First-principles data

- TiTaCo5Pt (Pmm2): PET-OMat-S (machine-learned potential) (remark: without LO-TO splitting) top zone-centre optical mode 269 1/cm
- palladium (Fm$\bar{3}$m, #225), -1.5% (111) biaxial strain: PBEsol+DMFT largest local d moment surviving at long times in the paramagnet 0.138 Bohr magnetons, largest unscreened (instantaneous) d-shell local moment 0.740 Bohr magnetons, quasiparticle mass renormalisation 1.298
- Ti2NbCu6Al3 (P4/mmm), -1% biaxial strain in the (001) plane: HSE06 volume per atom 13.8 Å³ per atom
- VTaSi$_{2}$As$_{2}$ (P4mm, #99), +1.2% (110) biaxial strain: PBEsol+DMFT theoretical E$_{g}$ 0.00 eV
- C$_{4}$H$_{5}$NO$_{4}$S (P$\bar{1}$, #2): MACE-MPA-0+D3(BJ) (machine-learned potential) volume per atom 10.7 Å³ per atom [lab value: volume 10.29 Å³/atom (150 K, diffraction)]
- UPSe (P4/nmm): PET-OMat-S (machine-learned potential) formation energy per atom -1.00 eV atom⁻¹
- ordered Hf$_{0.5}$Ti$_{0.5}$SnS$_{4}$ (C2/m, #12), +2.4% (001) biaxial strain: r2SCANh theoretical smallest valence-to-conduction band gap at the same k-point 0.825 eV
- Ni$_{5}$PtCoFe (Pmm2, #25): EAM (force field) volume per atom 11.2 Å³ per atom